{"formula": "cubic La4Sb3As", "sg": "Pm-3m", "xc": "DFT (LDA)", "compression modulus [GPa]": 64}
{"formula": "tetragonal perovskite TiSnO3", "xc": "PET-OMAD-S (machine-learned potential)", "compression modulus [GPa]": 82, "experiment": "TiSnO3 (R-3): bulk modulus = 23 GPa (synchrotron powder diffraction in a diamond anvil cell to 19 GPa)"}
{"formula": "Cs2ZrBr5I", "sg": "I4mm", "xc": "DFT-PBEsol", "compression modulus [GPa]": 11}
{"formula": "CaPd2AgZn2", "sg": "P-3m1", "xc": "SevenNet-l3i5 (machine-learned potential)", "compression modulus [GPa]": 70}
{"formula": "cubic PtVNb6", "sg": "Pm-3", "xc": "PET-OMat-S (machine-learned potential)", "compression modulus [GPa]": 179}
{"formula": "cubic V4NbTi", "sg": "F-43m", "xc": "SevenNet-0 (machine-learned potential)", "compression modulus [GPa]": 175}
{"formula": "Ag2InSnSb2", "sg": "R3m", "xc": "DFT-PBEsol", "compression modulus [GPa]": 66}
{"formula": "tetragonal Al3Mo4", "sg": "I4/mmm", "xc": "DFT-PBEsol", "compression modulus [GPa]": 190}
{"formula": "LaAuMgSb2", "sg": "P3m1", "xc": "DFT-PBEsol", "compression modulus [GPa]": 53}
{"formula": "orthorhombic ZnPtY2", "sg": "Amm2", "xc": "PET-OMAD-S (machine-learned potential)", "compression modulus [GPa]": 80}
{"formula": "orthorhombic Au8CuCo", "sg": "Cmmm", "xc": "PET-OMat-S (machine-learned potential)", "remark": "not the ground state; doubtful: it relaxed to a cell whose proportions differ from the given one's by over 8%", "compression modulus [GPa]": 134}
{"formula": "Ga4GeAs2Se", "sg": "I-42m", "xc": "SevenNet-0 (machine-learned potential)", "compression modulus [GPa]": 47}